Simulation summary

Within r2SCAN+rVV10, AgGaTeSe (I212121, No. 24) is found to have a bulk modulus of 52 GPa.

GeTe (germanium telluride) (R-3m, No. 166) was studied in r2SCAN meta-GGA, where its bulk modulus equals 21 GPa. In the lab, GeTe (R3m) shows a bulk modulus of 35 GPa (synchrotron powder XRD in a diamond anvil cell).

ScAgSi (F-43m, No. 216) was studied in r2SCAN meta-GGA, where its bulk modulus equals 85 GPa.

Within r2SCAN meta-GGA, CaGdLuO4 (Pnma) is found to have a bulk modulus of 135 GPa.

MgAl2GeP4 (I-42m, No. 121) was studied in r2SCAN meta-GGA, where its bulk modulus equals 81 GPa.

Within r2SCAN meta-GGA, Sc8C3O6 (P-31m, No. 162) is found to have a bulk modulus of 140 GPa.

Within r2SCAN meta-GGA, NaNb9W4Se2 (P4/mmm) is found to have a bulk modulus of 141 GPa.

Within r2SCAN meta-GGA, D019 Fe3Ge (P63/mmc, No. 194) is found to have a bulk modulus of 143 GPa.

VW3Hg (P4/nmm) was studied in r2SCAN meta-GGA, where its bulk modulus equals 176 GPa.

CuVS3 (C2221) was studied in r2SCAN meta-GGA, where its bulk modulus equals 15 GPa.

Within r2SCAN+rVV10, KVTe2 (C2/m) is found to have a bulk modulus of 39 GPa.

Within r2SCAN meta-GGA, NaZnAl13Te20 (P1, No. 1) is found to have a bulk modulus of 20 GPa.